{"formula": "rock-salt MgO", "case": "(110)-oriented surface, film 19.3 angstroms in thickness", "xc": "PBE0@PBE", "calculated energy gap [eV]": 4.51, "expt.": "bulk MgO (Fm-3m): band gap = 7.7 eV (approximate)"}
{"formula": "ordered Hf0.5Ti0.5Si", "sg": "Pmn21", "case": "Al_Si (next to 3 Hf, 2 Si and 4 Ti), 1 of 16 replaced", "xc": "PBEsol", "ΔE_sub [eV]": 0.96}
{"formula": "NaZnAs", "sg": "P4/nmm", "case": "Te_As, +2.25% equibiaxial strain parallel to (001), Te doping level 12.5%", "xc": "PBEsol", "lattice parameter along the a axis [angstrom]": 4.217, "unit-cell edge length c [angstrom]": 7.011, "⟨d⟩ from the doped site to its 4 NNs [angstrom]": 2.833, "volumetric strain based on volume per atom [%]": 1.010}
{"formula": "Mg2Cd2STe3", "sg": "Pmm2", "case": "neutral V_Cd (next to 4 Te), supercell of 32 atoms", "xc": "r²SCAN", "average nearest-neighbor outward relaxation at the defect site [angstrom]": -0.262, "maximum host-atom displacement Δr_max [angstrom]": 0.307}
{"formula": "rhombohedral Sb", "sg": "R-3m", "case": "neutral V_Sb, supercell size: 32 atoms, reference: pure elements", "xc": "PBE", "formation enthalpy [eV]": 1.41, "expt.": "Sb (rhombohedral, R-3m): vacancy formation energy = 1.4 eV"}
{"formula": "ordered Cd0.5Zn0.5Te", "sg": "Pmn21", "case": "(100)-oriented surface, film 6.8 angstroms in thickness", "xc": "r²SCAN", "average nearest-neighbour interatomic distance [angstrom]": 2.650, "film thickness (nucleus to nucleus) [angstrom]": 4.958, "minimum nearest-neighbour distance [angstrom]": 2.569}
{"formula": "Ga6P3Sb2As", "sg": "C2", "case": "(100)-oriented surface, film 18.4 angstroms in thickness", "xc": "r²SCAN", "surface energy [J m-2]": 0.62}
{"formula": "CuZr2Sb3", "sg": "P-4m2", "xc": "SCAN", "mean atomic volume [Å3/atom]": 21.7, "expt.": "volume = 22.51 Å³/atom (diffraction)"}
{"formula": "ordered As2Se1.5S1.5", "case": "atomically thin sheet", "xc": "HSEsol", "remark": "doubtful", "ionization energy [eV]": 6.27}
{"formula": "Cs2SnCl6", "sg": "Fm-3m", "case": "neutral V_Sn, supercell size: 36 atoms, reference: pure elements", "xc": "LDA", "formation enthalpy [eV]": 8.80}
{"formula": "Ge3C", "sg": "P3m1", "xc": "PBE", "density of states within about 0.4 eV of the Fermi energy [states/eV per atom]": 0.194}
{"formula": "C11b NbSi2", "sg": "I4/mmm", "case": "(001)-oriented surface, film 16.4 angstroms in thickness", "xc": "PBEsol", "surface energy [J m-2]": 1.94}
{"formula": "Na4TlCl4Br", "sg": "R-3m", "case": "(11-20) surface, 6.1 Å film", "xc": "PBEsol", "electron affinity χ [eV]": 2.68}
{"formula": "TiSi", "case": "(010) slab, with a thickness of about 12 Å", "xc": "PBEsol", "density of states within about 0.2 eV of the Fermi energy [states/eV per atom]": 0.695}
{"formula": "beta-Sn", "sg": "I41/amd", "case": "(100)-oriented surface, film 14.8 angstroms in thickness", "xc": "r²SCAN", "E_vac − EF [eV]": 4.22, "expt.": "work function = 4.4 eV ((100) face)"}
{"formula": "BaSnF4", "sg": "P4/nmm", "case": "sheet, 1 layer", "xc": "PBEsol+D3(BJ)", "ionization energy [eV]": 5.47}